Calculated properties

PET-OMAD-S (machine-learned potential) run on cubic BaTiO₃ (Pm3̄m, #221), uniaxially strained by +3% along [111] finished: strain energy = 10.02 meV/atom, tension-positive uniaxial stress = 8.400 GPa
LDA run on tetragonal CoPdGe (P4/nmm, #129), using the TiPdGe cell parameters finished: electronic DOS in a window of about ±0.2 eV centered on the Fermi energy = 1.161 states/eV per atom, spin polarization ratio near the Fermi energy = -69.23 %, highest spin moment of any atom = 0.676 μ_B
MACE-MPA-0 (machine-learned potential) run on Ba2H3NS6 (P-62m) finished: formation energy from the elements = -0.61 eV/atom
WC run on Fe3Pt2Ni (P4/mmm) (remark: not the ground state) finished: magnetic moment per atom = 1.67 μB/atom
SevenNet-l3i5 (machine-learned potential) run on Sn3STe2 (P-3m1) finished: formation energy from the elements = -0.32 eV/atom
LDA run on trigonal Cd₂ZnF₆ (P3̄m1, #164) finished: calculated lowest direct bandgap = 3.547 eV
PBEsol run on orthorhombic InGaAsSb (Pmm2, #25), biaxially strained by +1.5% in the (010) plane finished: volume per atom = 29.0 Å³/atom
MACE-MPA-0 (machine-learned potential) run on Sr2HfPbO6 (Fm-3m) finished: compression modulus = 144 GPa
PBE run on rhombohedral NbSiC₂ (R3m, #160) (remark: doubtful: it includes the strain energy of another functional's geometry) finished: formation energy from the elements = 0.10 eV/atom
LDA run on rhombohedral ZnAl₇ (R3̄m, #166) finished: density of states at the Fermi level = 0.379 states/eV per atom
PBE run on cubic SnO₂ (Pa3̄, #205), biaxially strained by -1% in the (111) plane finished: volume per atom = 11.4 Å³/atom; vs measured: unstrained SnO2 (P42/mnm): volume = 11.92 Å³/atom (diffraction)
PW91 run on cubic VSi₃ (Pm3̄n, #223) (remark: doubtful) finished: spin polarization ratio near the Fermi energy = -58.76 %
LDA run on cubic TiIn (Pm3̄m, #221) (remark: doubtful) finished: magnetic moment per atom = 0.00 μB/atom
PBE run on Y2HfGeO7 (Cm), at 5 GPa finished: CBM effective mass = 0.59 mₑ
WC run on LaAl2Pb2 (P-3m1) (remark: doubtful) finished: electronic DOS in a window of about ±0.2 eV centered on the Fermi energy = 0.503 states/eV per atom
SevenNet-l3i5 (machine-learned potential) run on trigonal PbGe₃ (P3m1, #156) (remark: without LO-TO splitting) finished: highest-frequency Γ mode without LO–TO splitting = 216 cm-1
PBE run on 4H-ZnS (P63mc) finished: calculated lowest direct bandgap = 2.047 eV; vs measured: band gap = 3.85 eV (4H)
PBE+U run on orthorhombic EuAuIn₄Ga (Pnma, #62) finished: volume per atom = 25.3 Å³/atom
MACE-MPA-0 (machine-learned potential) run on monoclinic SbGaAl₂N₄ (Pm, #6) finished: isotropic shear modulus μ (Hill approximation) = 29.19 GPa, modulus of elasticity (Hill average) = 81.37 GPa
LAK run on Ti8Si5Ge3 (Pm), +1% uniaxial strain along [010] finished: calculated energy gap = 0.00 eV
PBE run on SnCdS2 (P4/mmm) finished: lowest optical phonon frequency at Γ (imaginary shown as negative) = 52.08 cm-1
PBEsol run on tetragonal BaTiO₂S (P4/mmm, #123), pressure: 5 GPa finished: volume per atom = 15.3 Å³/atom
revPBE run on hexagonal La₂MoN₂O₂ (P6̄m2, #187) finished: electronic DOS in a window of about ±0.2 eV centered on the Fermi energy = 0.226 states/eV per atom, spin polarization ratio near the Fermi energy = -39.63 %, highest spin moment of any atom = 0.981 μ_B
PBE run on MoN (P-6m2), on the lattice of NbN finished: lowest optical phonon frequency at Γ (imaginary shown as negative) = 379.5 cm-1
vdW-DF-cx run on Hf2Ti2VN5 (I4/mmm), at 16 GPa finished: electronic DOS in a window of about ±0.2 eV centered on the Fermi energy = 0.446 states/eV per atom
vdW-DF-cx run on Fe2CoPd (P4/mmm), -4.5% biaxial strain in the (001) plane finished: electronic DOS in a window of about ±0.2 eV centered on the Fermi energy = 0.983 states/eV per atom, average electron speed at the Fermi level = 3.019 10⁵ m/s, spin polarization ratio near the Fermi energy = -62.75 %, highest spin moment of any atom = 2.717 μ_B
HSE06@PBE run on tetragonal LuAlO₃ (I4/mcm, #140) finished: calculated lowest direct bandgap = 5.888 eV
vdW-DF-C09 run on monoclinic Sn₂Ge₃Si₃ (Cm, #8) finished: calculated lowest direct bandgap = 0.292 eV
PBE run on orthorhombic MgZnSe₂ (Pmc2₁, #26) finished: hole conductivity effective mass (directional harmonic mean) = 0.391 mₑ, isotropic shear modulus μ (Hill approximation) = 19.76 GPa, modulus of elasticity (Hill average) = 52.43 GPa, Poisson's ratio νH in the Hill approximation = 0.327, vL (polycrystal) = 4.344 km s⁻¹
revPBE run on orthorhombic IrFeCTe (Pmn2₁, #31) finished: magnetic moment per atom = 0.00 μB/atom
PBE run on CdZnTe2 (R3m), at 2 GPa finished: calculated energy gap = 0.75 eV
MACE-MPA-0 (machine-learned potential) run on cubic AgCu₂In (F4̄3m, #216) finished: volume per atom = 16.0 Å³/atom